Calculated properties

crystal & symmetry & system & method & remark & result & experiment \\
\hline
Ge₃Si₄Sn₃ & Imm2, orthorhombic & - & revPBE & doubtful: it includes the strain energy of another functional's geometry & heat of formation 0.13 eV atom⁻¹ & - \\
O₈Ti₃Zr & Cmmm, orthorhombic & -1.6% (010) biaxial strain & GFN1-xTB (tight binding) & - & atomic volume 9.5 Å3/atom & - \\
CdHgSe₂ & P4̄m2, tetragonal & same cell size and shape as CdHgS₂ & HSEsol & - & theoretical band gap E_g 0.81 eV & - \\
MgMnF4 & Cmmm & +3% uniaxial strain along [010] & LAK & - & total magnetic moment per atom 0.83 μB/atom & - \\
tetragonal tungsten disilicide & I4/mmm, tetragonal & uniaxial [100] strain of -2.25% & WC & - & density of states within about 0.2 eV of the Fermi energy 0.104 states/eV per atom; E(ε) − E(0) 8.715 meV/atom; uniaxial stress σ (positive in tension) -9.091 GPa & - \\
InGa3N3As & P3m1 & - & DFT (LDA) & - & density of states within about 0.2 eV of the Fermi energy 0.111 states/eV per atom & - \\
AsClTa & R3m, rhombohedral & - & PBE+D3(BJ) & - & density of states within about 0.2 eV of the Fermi energy 0.519 states/eV per atom; average band velocity magnitude at E_F 3.743 10⁵ m/s & - \\
Nb2TiC3 & Immm & - & DFT-PBE & - & atomic volume 10.9 Å3/atom & - \\
CrZrCN & R3m & -1.5% biaxial strain in the (0001) plane, other dimensions held & DFT-PBEsol & not the ground state & mean nearest-neighbour distance 2.113 Å; shortest bond length from C to its first coordination sphere 2.052 Å; longest C–X distance (X = first-shell neighbor) 2.263 Å & - \\
2H-silicon carbide & P6₃mc, hexagonal & initially wurtzite & DFT (LDA) & - & heat of formation -0.26 eV atom⁻¹ & SiC (phase not stated): formation enthalpy -65.3 kJ/mol (298 K, marked uncertain) \\
WSe₃ (tungsten triselenide) & P4/ncc, tetragonal & (001) biaxial strain, ε_∥ = -1.5%, ε_⊥ = 0 & PET-MAD-S 1.6+D3(BJ) (machine-learned potential) & doubtful: it relaxed to a cell whose proportions differ from the given one's by over 8% & E(ε) − E(0) 7.259 meV/atom; mean in-plane stress (negative in compression) -2.936 GPa & - \\
Y2ScAlO6 & R-3 & - & DFT-PBEsol & - & static dielectric constant κ 25.5 & - \\
wurtzite magnesium telluride & - & under 3 GPa pressure & PBE+D3 & - & atomic volume 31.0 Å3/atom & MgTe (P63mc) at ambient pressure: volume 33.00 Å³/atom (diffraction) \\
AlCoRu & Cmcm, orthorhombic & - & DFT-PBEsol & - & atomic volume 12.5 Å3/atom & - \\
GaInSb₂ & Ima2, orthorhombic & - & PBEsol+D3 & - & atomic volume 31.5 Å3/atom & - \\
ZnTe (zinc telluride) & F4̄3m, cubic & (001) biaxial strain, ε_∥ = +3.6%, ε_⊥ = 0 & DFT-PBE & doubtful & static dielectric constant κ 14.0 & unstrained ZnTe (zincblende, F-43m): static permittivity 10.4 \\
C₆Mo₃TaW₂ & P3m1, trigonal & - & revTPSS & doubtful: it includes the strain energy of another functional's geometry & heat of formation -0.26 eV atom⁻¹ & - \\
cubic perovskite BTO & - & uniaxial [110] strain of +1.5% & WC & - & hole conductivity effective mass (directional harmonic mean) 1.119 m_0; E(ε) − E(0) 2.533 meV/atom; uniaxial stress σ (positive in tension) 4.285 GPa & - \\
Mo₃S₈V & Imm2, orthorhombic & uniaxial [001] strain of +1.5% & DFT (LDA) & - & atomic volume 16.7 Å3/atom & - \\
Co₂OSSb₂ & Pm, monoclinic & -0.75% (010) biaxial strain & DFT-PBE & - & unit-cell parameter a 4.665 Å; unit-cell edge length b 3.592 Å; unit cell dimension c 5.678 Å; crystal density 7.146 g cm⁻³; mean nearest-neighbour distance 2.209 Å; shortest bond length from S to its first coordination sphere 2.200 Å & - \\
LaO₆Sc₂Y & P3̄m1, trigonal & [112̄0], [0001] shear strain component = +3.6% & DFT-PBEsol & - & mean nearest-neighbour distance 2.099 Å; shortest bond length from O to its first coordination sphere 2.012 Å; longest O–X distance (X = first-shell neighbor) 2.105 Å & - \\
antifluorite Rb2Se & Fm-3m & - & SevenNet-0 (machine-learned potential) & - & atomic volume 44.8 Å3/atom & volume 42.97 Å³/atom (diffraction) \\
AuHgSn₈ & C222, orthorhombic & - & PET-MAD-S 1.6 (machine-learned potential) & - & G_VRH 9.94 GPa; VRH Young's modulus 28.02 GPa & - \\
ZrTaSiPb & Pmmm & at 12 GPa & DFT-PBE & - & unit-cell parameter a 3.774 Å; unit-cell edge length b 4.794 Å; unit cell dimension c 8.150 Å; crystal density 11.43 g cm⁻³; mean nearest-neighbour distance 2.764 Å; mean distance between the lead site and the 12 closest atoms 2.991 Å & - \\
IrPt₃ & P4/mmm, tetragonal & - & DFT-PBE & - & unit-cell parameter a 2.793 Å; unit cell dimension c 7.870 Å; crystal density 21.03 g cm⁻³; mean nearest-neighbour distance 2.755 Å; shortest bond length from Pt to its first coordination sphere 2.743 Å; longest Pt–X distance (X = first-shell neighbor) 2.834 Å & - \\
2H-tin disulfide & P3̄m1, trigonal & uniaxial [11̄00] strain of +2% & PBEsol+D3 & - & wavenumber of the lowest-lying optical phonon at the Brillouin zone centre (negative if imaginary) 202.0 cm-1 & - \\
β-silicon nitride & - & under 20 GPa pressure & DFT-PBE & - & theoretical band gap E_g 4.42 eV & Si3N4 (amorphous) at ambient pressure: band gap 5.0 eV (298 K) \\
CuFeSe₂ (copper iron selenide) & P3m1, trigonal & - & DFT-PBE & - & heat of formation -0.10 eV atom⁻¹ & - \\
S₆Sn₂V & P3̄m1, trigonal & uniaxial [0001] strain of -1.5% & DFT (LDA) & - & total magnetic moment per atom 0.11 μB/atom & - \\
Cd₂Mg₂S₃Se & Pmm2, orthorhombic & - & DFT-PBE & - & theoretical band gap E_g 1.81 eV & - \\
HfN (hafnium nitride) & P6₃/mmc, hexagonal & under 15 GPa pressure & LAK & - & atomic volume 11.2 Å3/atom & HfN (Fm-3m) at ambient pressure: volume 11.53 Å³/atom (diffraction) \\
Mg₄O₈SiZr & C2/m, monoclinic & - & MACE-MPA-0 (machine-learned potential) & - & G_VRH 74.13 GPa; VRH Young's modulus 189.6 GPa; Poisson's ratio (Hill) 0.279; speed of sound (longitudinal, polycrystalline) 8.116 km s⁻¹; transverse sound velocity v_t of the polycrystalline aggregate 4.496 km s⁻¹; Debye temperature Θ_D from the average sound velocity 667.6 K & - \\